Computed values

According to rSCAN, monoclinic Sb3Al5PAs7 (Pm) has a reflectance (589 nm) of 40.91 %, an index of refraction n for 589 nm light of 3.849, an optical extinction coefficient at a wavelength of 589 nm of 1.595, an index of refraction n for 193 nm light of 1.242 and an optical extinction coefficient at a wavelength of 193 nm of 2.379.

According to PET-OMat-S (machine-learned potential), cubic CoIrScGe (F-43m) has a G_VRH of 48.12 GPa, an isotropic Young's modulus in the Voigt–Reuss–Hill (VRH) scheme of 131.6 GPa, a second-order elastic constant C11 of 205.4 GPa, a second-order elastic constant C12 of 145.8 GPa, a second-order elastic constant C44 of 66.33 GPa and a Poisson's ratio from the Hill-averaged bulk and shear moduli of 0.368.

At the PET-OMAD-S (machine-learned potential) level, monoclinic Al2In3As2Sb3 (Cm) shows a heat of formation of -0.1 eV atom⁻¹.

According to DD-r²SCANH, tetragonal AlKTe2 (P4_2/m) has a calculated energy gap of 3.7 eV.

According to B1WC, rhombohedral ZnBa3Se4 (R-3c) has a strong-absorption onset (α = 10 μm⁻¹) of 3.525 eV, a reflectance (589 nm) of 16.45 %, an index of refraction n for 589 nm light of 2.365, an optical extinction coefficient at a wavelength of 589 nm of 0.000, an index of refraction n for 193 nm light of 2.413 and an optical extinction coefficient at a wavelength of 193 nm of 1.846.

According to r2SCAN, a free-standing 2D crystal of NbSe2Cl2 (uniaxial strain ε_yy = +2%, y in-plane and ⊥ shortest lattice vector) has a conduction band minimum below the vacuum level of 4.2 eV.

At the rev-vdW-DF2 level, trigonal P2Se3 (diphosphorus triselenide) (P-3m1) (using the As2Se3 cell parameters) shows a second-order elastic constant C44 of 4.86 GPa and a Poisson's ratio from the Hill-averaged bulk and shear moduli of 0.181.

At the PBEsol level, rhombohedral NiSrBr6 (R-3) shows a cell volume per atom of 28 Å³/atom.

According to r2SCAN, tetragonal Tl6ScCa (P4/mmm) has a density of 10.28 g/cc, a nearest-neighbor distance averaged over all atoms of 3.300 Å, a cell parameter a of 4.724 Å, a lattice constant c of 9.494 Å and a mean distance d_avg of the 12 nearest atoms from the Tl site of 3.346 Å.

At the PBEsol level, monoclinic MgPbSe2 (Cm) shows a cell volume per atom of 24 Å³/atom.

According to LDA, vacancy-ordered double perovskite Rb2SeBr6 (+2.4% axial strain in the [111] direction) (remark: doubtful) has a directional harmonic mean hole mass ⟨1/m_h*⟩⁻¹ of 1.177 m_e.

At the rVV10 level, monoclinic C18H10Cl2Bi2 (P2_1/c) shows a cell volume per atom of 13 Å³/atom.

According to PBEsol, tetragonal MnAu4Se4 (I-42m) has a polycrystalline shear wave velocity of 1.146 km s⁻¹ and a Debye temperature from elastic constants of 136.2 K.

According to PET-OMAD-S (machine-learned potential), cubic KB6 (potassium hexaboride) (Pm-3m) has a speed of sound (longitudinal, polycrystalline) of 10.38 km s⁻¹, a polycrystalline shear wave velocity of 6.538 km s⁻¹ and a Debye temperature from elastic constants of 975.6 K.

At the HSEsol level, tetragonal Cr2VTa5 (I4/mmm) (biaxial ε_∥ = +1.5%, (110) plane) shows a calculated energy gap of 0.0 eV.

At the HSE06+D3 level, C2N4O4Se3 (C2/c) (remark: doubtful) shows a directional harmonic mean hole mass ⟨1/m_h*⟩⁻¹ of 3.820 m_e.

In experiments on C5H6N2O5 (P-1) at ambient pressure, the volume is 9.51 Å³/atom (298 K, diffraction). At the PET-OMAD-S+D3(BJ) (machine-learned potential) level, C5H6N2O5 (P-1) (at 6 GPa) shows a cell volume per atom of 7 Å³/atom.

At the r2SCAN level, rocksalt indium arsenide (Fm-3m) shows an average DOS within approximately ±0.2 eV of the Fermi level of 0.543 states/eV per atom and a Fermi-surface average of v_F of 7.924 10⁵ m/s.

According to PBEsol, Sr3In2O6 (I4/mmm) (+0.75% biaxial strain in the (001) plane) has a cell volume per atom of 16 Å³/atom.

At the r2SCAN level, PbTi2SnO6 (Amm2) shows a heat of formation of -2.6 eV atom⁻¹.

At the rVV10 level, C12H10N2Te2 (P1) (remark: doubtful) shows a directional harmonic mean hole mass ⟨1/m_h*⟩⁻¹ of 4.946 m_e.

At the r2SCAN level, rhombohedral GaCdAg2La4 (R-3m) shows a density of 7.009 g/cc, a nearest-neighbor distance averaged over all atoms of 3.241 Å, a cell parameter a of 5.417 Å, a lattice constant c of 26.67 Å and a mean distance d_avg of the 14 nearest atoms from the Cd site of 3.531 Å.

At the r2SCAN level, orthorhombic tridymite (silica) (C222_1) (+5.4% shear deformation between [001] and [100]) shows a strain energy of 3.844 meV per atom and a shear stress τ of 1.458 GPa.

At the r²SCAN+D3(BJ) level, rhombohedral BiSbSe2Te (R-3m) shows a directional harmonic mean hole mass ⟨1/m_h*⟩⁻¹ of 0.486 m_e.